DFT results

Within GGA-PBEsol, B substituting for C in NbMoCSi [P3m1] (11.1% B) (remark: doubtful: the average over energy may be far from the value at the Fermi level itself, and can even change the other way) is found to have a DOS within ~0.4 eV of EF of 0.610 states/eV per atom.
Nb4N5 [I4/m, No. 87] was studied in PW91, where its DOS within ~0.4 eV of EF equals 0.234 states/eV per atom.
Within GGA-PBEsol, PtSSe [P3m1] (remark: doubtful: the average over energy may be far from the value at the Fermi level itself, and can even change the other way) is found to have a DOS within ~0.4 eV of EF of 0.201 states/eV per atom.
Within GGA-PBEsol, LiCa [P4/mmm, No. 123] is found to have a DOS within ~0.4 eV of EF of 0.915 states/eV per atom, an intraband plasma frequency ωp (isotropic average) of 5.367 eV, an ωp (basal plane) of 5.361 eV, an intraband plasma frequency ωp (E ∥ c) of 5.378 eV, a mean ρ0 × λ over crystal directions of 11.11 10⁻¹⁶ Ω m² and a product of resistivity and electron mean free path in the ab plane of 11.15 10⁻¹⁶ Ω m².
Within SCAN, Ta replacing Nb (Ta_Nb) in NbWC [P4/nmm, No. 129] (1 of 8 replaced) is found to have a DOS within ~0.4 eV of EF of 0.477 states/eV per atom.
Within GGA-PBEsol, Pt3Pd2 [C2/m, No. 12] (remark: doubtful) is found to have a DOS within ~0.4 eV of EF of 1.500 states/eV per atom.
Ti4C3N [R-3m, No. 166] was studied in GGA-PBEsol, where its DOS within ~0.4 eV of EF equals 0.219 states/eV per atom.
Hf2TiC3 [P-3m1, No. 164] was studied in GGA-PBE, where its DOS within ~0.4 eV of EF equals 0.152 states/eV per atom.
Within RPBE, PtRuPd2Ni2Si3 [Amm2, No. 38] is found to have a DOS within ~0.4 eV of EF of 0.460 states/eV per atom.
Within DFT-LDA, γ-brass Au5Cd8 (remark: doubtful) is found to have a DOS within ~0.4 eV of EF of 0.211 states/eV per atom.
Within GGA-PBEsol, Nb substituting for V (site 7 of 7) in TiV7Al4C4 [Pm] (7.14% Nb) is found to have a DOS within ~0.4 eV of EF of 0.519 states/eV per atom.
Sn2S2SeTe [P1, No. 1] was studied in rVV10, where its DOS within ~0.4 eV of EF equals 0.274 states/eV per atom.
Cu replacing Ni (Cu_Ni) in NiAs-type nickel monotelluride [P63/mmc, No. 194] (doped at 1 in 16, biaxially strained by +0.5% in the (0001) plane) was studied in r²SCAN, where its DOS within ~0.4 eV of EF equals 0.602 states/eV per atom.
Within DFT-LDA, a neutral missing In atom (v_In) in Ti4In2CN [P-3m1, No. 164] (supercell of 32 atoms) is found to have a DOS within ~0.4 eV of EF of 0.530 states/eV per atom.
Within GGA-PBEsol, Ta substituting for Mo in C15 ZrMo2 [Fd-3m] (1 in 16) is found to have a DOS within ~0.4 eV of EF of 0.635 states/eV per atom.
TaAl3 (tantalum trialuminide) [Cmmm, No. 65] was studied in GGA-PBEsol, where its DOS within ~0.4 eV of EF equals 0.485 states/eV per atom.
A neutral missing Te atom (v_Te) (next to 2 Li, 3 Ta and 7 Te) in LiAgTa2Te6 [C2/m, No. 12] (supercell of 30 atoms) was studied in GGA-PBEsol, where its DOS within ~0.4 eV of EF equals 0.305 states/eV per atom.
Within r²SCAN, a neutral missing Bi atom (v_Bi) in Rh2Bi [Fm-3m, No. 225] (supercell of 24 atoms) is found to have a DOS within ~0.4 eV of EF of 0.718 states/eV per atom.
In experiments on Al (Fm-3m), the plasma energy is 14.76 eV (Drude fit to measurements, epsilon infinity taken as 1), the plasma energy is 14.8 eV, the plasma energy is 14.98 eV and the product of resistivity and mean free path is 7.6 10⁻¹⁶ Ω m² (single crystal, by Fuchs' model, residual resistivity against thickness). Within GGA-PBE, hcp Al [P63/mmc] is found to have a DOS within ~0.4 eV of EF of 0.413 states/eV per atom, an intraband plasma frequency ωp (isotropic average) of 12.84 eV, an ωp (basal plane) of 12.52 eV, an intraband plasma frequency ωp (E ∥ c) of 13.45 eV, a mean ρ0 × λ over crystal directions of 4.727 10⁻¹⁶ Ω m² and a product of resistivity and electron mean free path in the ab plane of 4.948 10⁻¹⁶ Ω m².
Within TPSS, VAlSb [P3112, No. 151] is found to have a DOS within ~0.4 eV of EF of 0.547 states/eV per atom, a spin polarization near the Fermi level of 11.48 % and a maximum local spin moment of 0.585 μ_B.
Within r2SCAN+D3(BJ), a neutral missing Mo atom (v_Mo) (site 2 of 3) in Mo3ReS6Se2 [Cm, No. 8] (supercell of 24 atoms) is found to have a DOS within ~0.4 eV of EF of 0.370 states/eV per atom.
Ga replacing Si (Ga_Si) (site 1 of 4) in IrPt3Si4 [Pm, No. 6] (Ga doping level: 6.25%) was studied in GGA-PBE, where its DOS within ~0.4 eV of EF equals 0.227 states/eV per atom.
In replacing Cu (In_Cu) (5-fold site) in orthorhombic YBa2Cu3O7 (In doping level: 8.33%) was studied in GGA-PBE, where its DOS within ~0.4 eV of EF equals 0.263 states/eV per atom.
Within RPBE, a neutral Si vacancy in Sn4SiGe3 [P3m1] (32-atom cell) is found to have a DOS within ~0.4 eV of EF of 0.249 states/eV per atom.
A sheet of HfNbS4 was studied in GGA-PBEsol (remark: doubtful), where its DOS within ~0.4 eV of EF equals 0.555 states/eV per atom.
GaAl5N4As2 [P3m1, No. 156] was studied in PBE+D3(BJ), where its DOS within ~0.4 eV of EF equals 0.124 states/eV per atom.
Within AM05, Bi substituting for Ge (site 3 of 4) in SnSi3Ge4 [P3m1] (1 in 16) is found to have a DOS within ~0.4 eV of EF of 0.131 states/eV per atom.
Within GGA-PBEsol, the neutral vanadium self-interstitial in alpha-Sr2VO4 [I4/mmm, No. 139] (supercell of 35 atoms) is found to have a DOS within ~0.4 eV of EF of 0.300 states/eV per atom, a spin polarization near the Fermi level of 62.37 % and a total magnetization of the cell of 9.27 μ_B.
Within DFT-LDA, Sr3Ca3Hg4 [Amm2] is found to have a DOS within ~0.4 eV of EF of 0.846 states/eV per atom.
Within revTPSS, RuPdSi4 [R-3m] is found to have a DOS within ~0.4 eV of EF of 0.363 states/eV per atom.
Hf replacing Zr (Hf_Zr) in ZrMoS4 [R3m, No. 160] (1 of 4 replaced) was studied in PBE+D3(BJ) (remark: doubtful), where its DOS within ~0.4 eV of EF equals 0.194 states/eV per atom.
Within GGA-PBEsol, LaGa6 [P4/nbm] (remark: doubtful) is found to have a DOS within ~0.4 eV of EF of 0.164 states/eV per atom.